compound & space group & system & lab value & method & result \\
\hline
GdB6 & Pm-3m & - & volume 9.93 Å³/atom (diffraction) & PBE+D3 & V/N 9.7 Å^3/atom \\
strontium dihydroxide & Pnma, no. 62 & on the r2SCAN structure & formation enthalpy -959.4 kJ/mol (298 K) & RPA & formation energy per atom -1.98 eV per atom \\
hexagonal trisodium antimonide & P6$_{3}$/mmc, no. 194 & - & formation enthalpy -197.6 kJ/mol, or -0.512 eV/atom & GGA-PBEsol & formation energy per atom -0.43 eV per atom \\
stannite Cu2ZnGeSe4 & I-42m & - & volume 21.73 Å³/atom (diffraction) & BLYP & V/N 24.1 Å^3/atom \\